## cubic BaTiO3, ε_[111] = +3%, uniaxial
GGA-PBEsol results
lattice constant a: 3.997 Å
density: 6.069 g/cm³
mean distance to the nearest neighbour: 2.157 Å
shortest distance from O to its first shell of neighbours: 1.998 Å
longest distance from O to its first shell of neighbours: 1.998 Å
mean transverse strain: -0.604 %
measured: unstrained BaTiO3 (cubic perovskite, Pm-3m): a = 4.01 Å; unstrained BaTiO3 (cubic, Pm-3m): density 6.02 g/cm³

## Se2 Sn1 Te1 Zn2 (P3m1, no. 156), under 1.5 GPa
GGA-PBE results
lattice constant a: 4.058 Å
lattice constant c: 11.11 Å
density: 5.608 g/cm³
mean distance to the nearest neighbour: 2.600 Å
mean distance from the Zn site to its 6 nearest neighbours: 2.993 Å

## CdMn2Te3 (P-3m1)
GGA-PBE results
lattice constant a: 4.192 Å
lattice constant c: 20.23 Å
density: 6.529 g/cm³
mean distance to the nearest neighbour: 2.922 Å

## Al1 O3 Y1 (R-3c, no. 167), ε_[0001] = +0.5%, uniaxial
GGA-PBEsol results
lattice constant a: 5.252 Å
lattice constant c: 12.66 Å
density: 5.399 g/cm³
mean distance to the nearest neighbour: 1.957 Å
shortest distance from Y to its first shell of neighbours: 2.229 Å
longest distance from Y to its first shell of neighbours: 2.229 Å
measured: unstrained Al1 O3 Y1 (perovskite, Pnma): density 5.35 g/cm³ (from unit-cell volume)

## tetradymite-type Sb2SeTe2 (R-3m)
PBE+D3(BJ) results
lattice constant a: 4.188 Å
lattice constant c: 29.31 Å
density: 6.463 g/cm³
mean distance to the nearest neighbour: 2.987 Å
measured: a = 4.188, c = 29.937 Å (tetradymite type)

## F3 Fe1 Na1 (Cmcm, no. 63), ferromagnetic order
GGA-PBEsol results
lattice constant a: 2.923 Å
lattice constant b: 10.47 Å
lattice constant c: 7.454 Å
density: 3.955 g/cm³
mean distance to the nearest neighbour: 2.105 Å
measured: F3 Fe1 Na1 (Cmcm): a = 3.138, b = 10.209, c = 7.459 Å (on the paper's own axes)

## paraelectric LiNbO3 (R-3c, no. 167), under 9 GPa
GGA-PBEsol results
lattice constant a: 5.096 Å
lattice constant c: 13.41 Å
density: 4.886 g/cm³
mean distance to the nearest neighbour: 1.904 Å
shortest distance from Li to its first shell of neighbours: 1.890 Å
longest distance from Li to its first shell of neighbours: 1.890 Å
measured: LiNbO3 (R-3c) at ambient pressure: a = 5.138, c = 13.499 Å (diffraction); LiNbO3 (trigonal, R3c) at ambient pressure: density 4.64 g/cm³ (X-ray density)

## In1 N4 Sc2 Y1 (Cm, no. 8), ε_[100] = +1.5%, uniaxial
GGA-PBEsol results
lattice constant a: 21.53 Å
lattice constant b: 3.273 Å
lattice constant c: 5.677 Å
density: 5.830 g/cm³
mean distance to the nearest neighbour: 2.278 Å
shortest distance from Sc to its first shell of neighbours: 2.222 Å

## D022 NbAl3 (I4/mmm, no. 139), ε_biax = +0.75% in the (001) plane
GGA-PBEsol results
lattice constant a: 3.854 Å
lattice constant c: 8.549 Å
density: 4.546 g/cm³
mean distance to the nearest neighbour: 2.726 Å
shortest distance from Al to its first shell of neighbours: 2.726 Å
longest distance from Al to its first shell of neighbours: 2.878 Å
measured: unstrained NbAl3 (DO22, I4/mmm): density 4.5 g/cm³ (approximate); unstrained NbAl3 (I4/mmm): a = 3.841, c = 8.641 Å

## Li2Eu2Fe15 (R-3m)
PBE+U results
lattice constant a: 8.746 Å
lattice constant c: 12.00 Å

## rock-salt CdS (Fm-3m, no. 225)
GGA-PBEsol results
lattice constant a: 5.406 Å
density: 6.075 g/cm³
mean distance to the nearest neighbour: 2.703 Å
shortest distance from Cd to its first shell of neighbours: 2.703 Å
longest distance from Cd to its first shell of neighbours: 2.703 Å
measured: a = 5.464 Å (powder); CdS (phase not stated): density 4.82 g/cm³ (single crystal, hexagonal, class 6mm)

## CaSnZr2O6 (P4/mmm)
GGA-PBE results
lattice constant a: 4.151 Å
lattice constant c: 8.314 Å
density: 5.068 g/cm³
mean distance to the nearest neighbour: 2.238 Å

## rock-salt VC (Fm-3m)
GGA-PBE results
lattice constant a: 4.154 Å
density: 5.835 g/cm³
mean distance to the nearest neighbour: 2.077 Å
measured: a = 4.16 Å, density 5.77 g/cm³ (specific gravity)

## VSnPtSe6 (P3m1)
rev-vdW-DF2 results
lattice constant a: 3.721 Å
lattice constant c: 16.91 Å
density: 6.870 g/cm³
mean distance to the nearest neighbour: 2.596 Å
shortest distance from Pt to its first shell of neighbours: 2.520 Å
longest distance from Pt to its first shell of neighbours: 2.527 Å

## sulvanite Cu3NbS4 (P-43m, no. 215)
GGA-PBEsol results
lattice constant a: 5.413 Å
density: 4.311 g/cm³
mean distance to the nearest neighbour: 2.315 Å
measured: a = 5.5 Å (X-ray diffraction)

## Al2 Ga1 O6 Y1 (R32, no. 155), ε_biax = +1% in the (0001) plane
GGA-PBE results
lattice constant a: 5.218 Å
lattice constant c: 27.37 Å
density: 4.764 g/cm³
mean distance to the nearest neighbour: 1.965 Å
shortest distance from O to its first shell of neighbours: 1.901 Å
longest distance from O to its first shell of neighbours: 2.416 Å

## Co1 Ge1 Ni1 Si1 (Pm, no. 6), ε_biax = +1% in the (001) plane
LDA results
lattice constant a: 5.246 Å
lattice constant b: 3.236 Å
lattice constant c: 11.42 Å
density: 7.483 g/cm³
mean distance to the nearest neighbour: 2.271 Å
shortest distance from Ni to its first shell of neighbours: 2.241 Å

## Ag2 O2 Pb1 (C2/c, no. 15), ε_[100] = -2%, uniaxial
GGA-PBE results
lattice constant a: 8.622 Å
lattice constant b: 9.181 Å
lattice constant c: 6.196 Å
density: 8.132 g/cm³
mean distance to the nearest neighbour: 2.137 Å
shortest distance from Pb to its first shell of neighbours: 2.273 Å
measured: Ag2 O2 Pb1 (C2/c): b = 8.704 Å (crystal structure refinement, on the paper's own axes)

## Cl1 Rb1 (Pm-3m, no. 221)
GGA-PBEsol results
lattice constant a: 3.888 Å
density: 3.417 g/cm³
mean distance to the nearest neighbour: 3.367 Å
shortest distance from Rb to its first shell of neighbours: 3.367 Å
longest distance from Rb to its first shell of neighbours: 3.367 Å
measured: Cl1 Rb1 (cubic, Fm-3m): density 2.8 g/cm³ (given as specific gravity)

## NiAs-type CrSb
LDA results
lattice constant a: 3.896 Å
lattice constant c: 5.616 Å
density: 7.816 g/cm³
mean distance to the nearest neighbour: 2.652 Å
shortest distance from Sb to its first shell of neighbours: 2.652 Å
longest distance from Sb to its first shell of neighbours: 2.652 Å
measured: a = 4.11, c = 5.47 Å (NiAs type, composition may deviate from nominal), density 7.11 g/cm³ (hexagonal, 298 K)

## HfSnTe2Se2 (C2), -1.5% uniaxial strain along [100]
r²SCAN results
lattice constant a: 8.739 Å
lattice constant b: 11.25 Å
lattice constant c: 6.181 Å
density: 5.400 g/cm³
mean distance to the nearest neighbour: 2.599 Å
shortest distance from Hf to its first shell of neighbours: 2.511 Å

## vacancy-ordered double perovskite Cs2SnI6
GGA-PBE results
lattice constant a: 12.04 Å
density: 4.358 g/cm³
mean distance to the nearest neighbour: 3.210 Å
measured: a = 11.642 Å (cubic K2PtCl6 type, 300 K, powder XRD)

## F3 N3 Ni2 Ti2 (R3, no. 146), ε_biax = +2% in the (0001) plane
GGA-PBE results
lattice constant a: 5.276 Å
lattice constant c: 14.62 Å
density: 4.412 g/cm³
mean distance to the nearest neighbour: 1.990 Å
shortest distance from Ti to its first shell of neighbours: 1.938 Å
longest distance from Ti to its first shell of neighbours: 2.104 Å

## N3 Na1 Si2 (Cmc21, no. 36)
GGA-PBEsol results
lattice constant a: 9.493 Å
lattice constant b: 5.503 Å
lattice constant c: 4.882 Å
density: 3.156 g/cm³
mean distance to the nearest neighbour: 1.831 Å
shortest distance from Si to its first shell of neighbours: 1.683 Å
measured: a = 9.468, b = 5.502, c = 4.878 Å (293 K, powder X-ray diffraction, on the paper's own axes)